Computed values

- two-atom system of uncharged P and Se in free space, lowest electronic state found, head-on collision, by centre-of-mass energy: scalar-relativistic r²SCAN (remark: not checked against measurements) minimum interatomic separation R_min in a collision at 1 eV 1.610 Å, minimum interatomic separation R_min in a collision at 3 eV 1.555 Å, minimum interatomic separation R_min in a collision at 10 eV 1.430 Å, minimum interatomic separation R_min in a collision at 30 eV 1.245 Å, minimum interatomic separation R_min in a collision at 100 eV 0.973 Å, minimum interatomic separation R_min in a collision at 300 eV 0.722 Å
- reaction CH2CHCH2* + O* → CH2CCH2* + OH* on the Cu(111) surface: rev-vdW-DF2 (remark: this method missed its lab check) transition-state energy relative to the separately adsorbed reactants 1.12 eV
- beta-Si3N4 (space group P63/m), P atom occupying a Si lattice site complexed with a C atom occupying a N lattice site, in its lowest form at each charge: r2SCAN (remark: the pair may not be bound; not checked against measurements) (2−/0) defect level above the top of the valence band 4.10 eV, pressure coefficient of the (0/-2) transition level relative to the valence band maximum 19 meV/GPa, pressure coefficient of EC − ε(0/-2) -4 meV/GPa
- a shorted capacitor of polar (Pca21) Hf0.5Zr0.5O2 (001) between Mo(110) electrodes, 8 cation planes thick, ordered alloy, bcc Mo strained to fit the film, abrupt single-domain model, polarization counted from cubic fluorite, with 1/2 O removed and 1/2 F added for each outermost cation at its top interface, polarized toward the top interface: PBEsol on r²SCAN+rVV10 geometries (remark: the same calculation in HSE06 missed its lab check) electron barrier height for polarization directed away from the interface 1.40 eV, n-type Schottky barrier with polarisation pointing towards the interface 1.26 eV, hole Schottky barrier height with polarization pointing away from the interface 2.64 eV, hole SBH at the interface on the head side of the polarization vector 2.78 eV
- Ru(0001) (clean surface), reaction Ta(NtBu)(NMe2)3 → Ta(NtBu)(NMe2)2* + NMe2* (Ta(NtBu)(NMe2)3 = (tert-butylimido)tris(dimethylamido)tantalum) at a full inhibitor layer of (dimethylamino)trimethylsilane (bound by SiMe3(NMe2) → SiC5H14N* + ½ H2; 1.9 per nm²), less one molecule per cell,, 1.57 nm² cell, gas at 10 Pa: transition-state theory on rev-vdW-DF2//r²SCAN+rVV10 (remark: not checked against measurements; an unconfirmed saddle; with estimated vibrations) Arrhenius activation energy referenced to the adsorbed state at 250 °C 0.25 eV, lg(k/s⁻¹) for the reaction starting from the adsorbed state, 250 °C 10.7, base-10 logarithm of the reverse rate coefficient in s⁻¹ at 250 °C 11.6, log10(r_fwd / s⁻¹) per site at 250 °C, reverse reaction neglected 4.1
- SiCO glass without hydrogen (carbon content 9 at.%, represented by Si42C10O64), reaction Si-O + HCl → Si-Cl + H-O of one molecule with one Si-O bond, at one 1.65 Å bond picked for a low transition state, with the attacked Si bonded to 3 O and 1 C, and the leaving O to 2 Si at an angle of 92° to the bond: r²SCAN on r²SCAN+rVV10 geometries (remark: barely checked against measurements; the glass is a bond-switching model; probably about 0.2 eV too low, to judge by coupled cluster on molecules; the highest of 2 saddles) TS energy (relative to the isolated molecule and bare glass) 0.35 eV, activation barrier ΔE‡ referenced to the molecule's most stable precursor state at the bond 0.65 eV
- rutile TiO2 (space group P42/mnm), interstitial H, charge +1, Cs symmetry, local vibrational mode: the highest of 2, mainly a stretch of O-H: r2SCAN (remark: the perfect host has unstable modes in r2SCAN) H→D isotope shift of the defect's harmonic vibrational frequency -961.5 cm⁻¹, ratio of harmonic wavenumbers before and after replacing the H atom in the defect with deuterium 1.375, harmonic isotopic shift on replacing ¹⁶O with ¹⁸O at a site 0.98 Å from the defect's H -11.2 cm⁻¹
- Al3Sc (space group Pm-3m), L12 structure: PBEsol a 4.073 Å [measured: a = 4.103 Å (L12 ordered cubic, 300 K)]
- a-HfO2 (6.7 OH/nm²), (cyclopentadienyl)tris(dimethylamido)hafnium adsorbed on a full inhibitor layer of butanoic acid (bound by nPrCOOH + OH* → C4H7O2* + H2O; 5.0 per nm²), 1.19 nm² cell: HSE06-D3(BJ)//r²SCAN+rVV10 (remark: not checked against measurements; one patch of a glass that a learned potential made) non-dissociative adsorption energy (negative if bound) -0.77 eV
- potassium-intercalated graphite (KC8), r2SCAN structure, axes a < b < c: r²SCAN + Boltzmann transport with a constant mean free path (remark: this method missed its lab check; a component's sign depends on the scattering that is assumed; so anisotropic that a polycrystal's value can lie far from the mean) ordinary Hall effect (OHE) coefficient in a weak a-axis magnetic field at 295 K (negative for electrons) -14.2 ×10⁻¹⁰ m³/C, low-field Hall coefficient R0 for H ∥ b at T = 295 K -3.05 ×10⁻¹⁰ m³/C, 295 K low-field ordinary Hall coefficient (B along c, electrons negative, holes positive) 0.134 ×10⁻¹⁰ m³/C, direction-averaged ordinary low-field Hall coefficient RH at 295 K (negative for electrons) -5.70 ×10⁻¹⁰ m³/C
- Ag-substituted Al3Ta(110) (Al-terminated, one Al → Ag, site depth 5.3 Å): rev-vdW-DF2 (remark: this method missed its lab check on pure metals) energy to replace one aluminum atom with silver using the elemental solids as reservoirs 0.91 eV
- reactant complex of the gas-phase oxidative addition Ru(acac)2(CO) + HCl → RuH(acac)2Cl(CO), singlet; acac: acetylacetonate: PBE0-D3(BJ)//ωB97X-D3(BJ) (remark: not checked against measurements) enthalpy at 298 K with respect to the infinitely separated reactants -32.9 kJ mol⁻¹